{"compound": "hcp Ru", "space_group": "P6_3/mmc", "method": "GFN1-xTB (tight binding)", "remark": "without LO-TO splitting", "maximum zone-center phonon frequency (no LO-TO splitting) [cm⁻¹]": 199}
{"compound": "hexagonal Na2Pd3Ni3Ge4", "space_group": "P6/mmm", "method": "PBE", "electronic density of states near the Fermi level (within about 0.4 eV) [states/eV per atom]": 0.387}
{"compound": "WMo2VSe8", "space_group": "Pm", "method": "SevenNet-l3i5 (machine-learned potential)", "remark": "doubtful: it includes the strain energy of another functional's geometry", "ΔE_f [eV atom⁻¹]": -0.53}
{"compound": "NbP", "space_group": "Fm-3m", "method": "PBEsol", "D_calc [g cm⁻³]": 6.505, "average nearest-neighbor distance [Å]": 2.510, "lattice parameter a [Å]": 5.020, "average distance from the P site to its 6 nearest neighbors [Å]": 2.510, "experimental value": "NbP (tetragonal, I41md): density = 6.5 g/cm³ (298 K)"}
{"compound": "tetragonal Au4NCl", "space_group": "I-4m2", "system": "under 16 GPa pressure", "method": "r2SCAN", "relative volume change [%]": -11.22}
{"compound": "tetragonal ScTaO4", "space_group": "P-4m2", "method": "LDA", "remark": "doubtful", "average electron effective mass [m_e]": 0.61}
{"compound": "hexagonal MnTe", "space_group": "P6_3/mmc", "system": "under 3 GPa pressure", "method": "MACE-MPA-0 (machine-learned potential)", "remark": "doubtful: it relaxed to a cell whose proportions differ from the given one's by over 8%", "atomic volume [Å3/atom]": 21.7, "experimental value": "MnTe (P63/mmc) at ambient pressure: volume = 25.20 Å³/atom (diffraction)"}
{"compound": "Cd2AsPTe6", "space_group": "Cm", "method": "PBE+D3(BJ)", "d_min(Te–first shell) [Å]": 2.454, "d_max from Te to its first coordination shell [Å]": 2.578}
{"compound": "antifluorite Na2Se", "space_group": "Fm-3m", "system": "+1% biaxial strain in the (110) plane", "method": "HSE06@PBE", "calculated band gap [eV]": 2.89}
{"compound": "rhombohedral AgAlPt3O8", "space_group": "R3m", "system": "-2% isotropic strain within the (0001) plane", "method": "PBEsol", "lattice parameter a [Å]": 5.984, "c-axis length [Å]": 14.47, "D_calc [g cm⁻³]": 9.415, "average nearest-neighbor distance [Å]": 1.988, "d_min(Al–first shell) [Å]": 1.931, "d_max from Al to its first coordination shell [Å]": 2.159}
{"compound": "Cs3BrI2", "space_group": "I4/mmm", "method": "r2SCAN", "calculated band gap [eV]": 4.44}
{"compound": "monoclinic Mn3Ga", "space_group": "Pm", "system": "under biaxial strain of +1.5% in the (001) plane, other dimensions fixed", "method": "PBE", "electronic density of states near the Fermi level (within about 0.2 eV) [states/eV per atom]": 0.832, "maximum local spin moment [Bohr magnetons]": 2.465, "experimental value": "unstrained Mn3Ga (D0_22, I4/mmm): ordered moment = 3.29 μB (for Mn, 2b site, total magnitude, tilted 21 deg from c-axis, neutron diffraction)"}
{"compound": "Sb2SeTe2", "system": "freestanding sheet, -1.5% in-plane biaxial strain", "method": "PBE+D3", "remark": "doubtful", "CBM depth below vacuum [eV]": 4.47}
{"compound": "Bi2S3", "system": "freestanding sheet, +6% uniaxial strain along the shortest lattice vector", "method": "LDA", "calculated band gap [eV]": 0.56}
{"compound": "C14 Laves phase NbFe2", "space_group": "P63/mmc", "system": "-1% biaxial strain in the (0001) plane", "method": "PBE", "strain component in the direction normal to (0001) [%]": 0.774}
{"compound": "orthorhombic Cd2SbVAs4", "space_group": "Pmm2", "method": "revTPSS", "atomic volume [Å3/atom]": 26.8}
{"compound": "trigonal RuAl2", "space_group": "P-3m1", "method": "PBE", "remark": "doubtful: differences from other cells or methods may come from unequal k-meshes, smearings or other settings; without LO-TO splitting", "maximum zone-center phonon frequency (no LO-TO splitting) [cm⁻¹]": 339}
{"compound": "cubic WO3", "space_group": "Pm-3m", "system": "uniaxially strained by -4.5% along [001]", "method": "SevenNet-l3i5 (machine-learned potential)", "atomic volume [Å3/atom]": 13.8, "experimental value": "unstrained WO3 (P21/c): volume = 13.22 Å³/atom (diffraction)"}
{"compound": "monoclinic TaNb2W3C5", "space_group": "Cm", "system": "+2% isotropic strain within the (010) plane", "method": "r2SCAN", "atomic volume [Å3/atom]": 12.0}
{"compound": "zinc blende InAs", "space_group": "F-43m", "method": "PET-OMat-S (machine-learned potential)", "atomic volume [Å3/atom]": 29.7, "experimental value": "volume = 27.79 Å³/atom (diffraction)"}
{"compound": "Sn4S5Se3", "system": "sheet, +1.2% biaxial strain in its plane", "method": "PBEsol+D3", "remark": "doubtful", "CBM depth below vacuum [eV]": 5.31}
{"compound": "cubic Zr3InN4", "space_group": "Pm-3m", "method": "PBE", "lattice parameter a [Å]": 4.643, "D_calc [g cm⁻³]": 7.376, "average nearest-neighbor distance [Å]": 2.321}
{"compound": "monoclinic WTaS4", "space_group": "Pm", "system": "constrained to the WReS4 lattice", "method": "r²SCAN+rVV10", "calculated band gap [eV]": 0.00}
{"compound": "rhombohedral GeSi3", "space_group": "R-3m", "method": "r2SCAN", "remark": "without LO-TO splitting", "maximum zone-center phonon frequency (no LO-TO splitting) [cm⁻¹]": 525, "experimental value": "Si0.75Ge0.25 (diamond-type random alloy, Fd-3m): highest zone-centre phonon = 502 cm⁻¹ (film, 300 K, Raman scattering)"}